compound & space group & experiment & method & remark & total magnetic moment per atom [μB per atom] \\
\hline
palladium ruthenium molybdenum oxide PdRuMoO6 & C2/c, #15 & - & DFT-r2SCAN & - & 0.00 \\
Cd-Sn compound Cd2Sn7 & P-43m, #215 & - & r2SCAN+rVV10 & - & 0.00 \\
Ni2Pd3 & R-3m & - & DFT-r2SCAN & - & 0.00 \\
Mg2(SO4)S & C2/m, #12 & - & r2SCAN+rVV10 & - & 0.00 \\
niobium iron iridium antimonide Nb8Fe7IrSb8 & F-43m, #216 & - & DFT-r2SCAN & - & 0.00 \\
Rb2AgO(NO3) & Pmm2, #25 & - & DFT-r2SCAN & - & 0.00 \\
magnesium neptunium ruthenium oxide MgNpRuO6 & Cmm2, #35 & - & DFT-r2SCAN & the magnetic order is undecided & 0.00 \\
Pr2RhPt3 & P63/mmc & - & DFT-r2SCAN & 4f moments left out & 0.00 \\
scandium molybdenum oxide Sc2MoO6 & Pbcn, #60 & - & DFT-r2SCAN & - & 0.00 \\
magnesium titanium carbide MgTi3C2 & P63/mmc, #194 & - & DFT-r2SCAN & - & 0.00 \\
L10 NiPt & P4/mmm & Ni0.5Pt0.5 (alloy, Fm-3m): saturation moment per atom 0.22 μB (average moment per atom) & OFR2 & - & 0.53 \\
silver platinum zirconium oxide Ag2PtZrO5 & C2/m, #12 & - & DFT-r2SCAN & - & 0.00 \\
gold tantalum telluride Au2TaTe4 & I-42m, #121 & - & r2SCAN+rVV10 & - & 0.00 \\
Fe-Co-Ni-Al compound FeCoNi2Al2 & P-3m1, #164 & - & DFT-r2SCAN & - & 0.00 \\
Ti-Mn-Al compound Ti7MnAl24 & P4/mmm, #123 & - & DFT-r2SCAN & the magnetic order is undecided & 0.06 \\
Hf-Au-In compound HfAuIn & F-43m, #216 & - & DFT-r2SCAN & - & 0.00 \\
Rh2Si2Se & P-3m1, #164 & - & r2SCAN+rVV10 & - & 0.00 \\
CaAg2S2 & I41/amd & - & DFT-r2SCAN & - & 0.00 \\
La2GeTe4 & Cc, #9 & - & r2SCAN+rVV10 & - & 0.00 \\
Sc-Ni-Be compound ScNi4Be8 & I4/mmm, #139 & - & DFT-r2SCAN & - & 0.00 \\
chalcopyrite silver aluminum telluride & - & - & r2SCAN+rVV10 & - & 0.00 \\
lanthanum gold silicide La3Au5Si2 & P4/mmm, #123 & - & DFT-r2SCAN & the magnetic order is undecided & 0.11 \\
CuAsF5 & P21, #4 & - & r2SCAN+rVV10 & - & 0.00 \\
lanthanum niobium germanide La3Nb2Ge2 & P2/m, #10 & - & DFT-r2SCAN & the magnetic order is undecided & 0.08 \\
strontium tantalum phosphide Sr2TaP2 & Cm, #8 & - & DFT-r2SCAN & the magnetic order is undecided & 0.01 \\
zirconium molybdenum nitride Zr3MoN6 & Pnma, #62 & - & DFT-r2SCAN & - & 0.00 \\
iron oxide Fe23O32 & C2/m, #12 & - & r2SCAN+U & - & 0.55 \\
zinc manganese chromium telluride ZnMnCrTe3 & P1, #1 & - & r2SCAN+rVV10 & - & 0.00 \\
MoBO3 & R-3c, #167 & - & r2SCAN+U & - & 0.00 \\
Fe-Ga-Sn compound FeGa2Sn & P-4, #81 & - & DFT-r2SCAN & the magnetic order is undecided & 0.61 \\
nitinol austenite & - & - & DFT-r2SCAN & - & 0.00 \\
BaY2MnHPO2F2 & P63mc, #186 & - & DFT-r2SCAN & - & 0.00 \\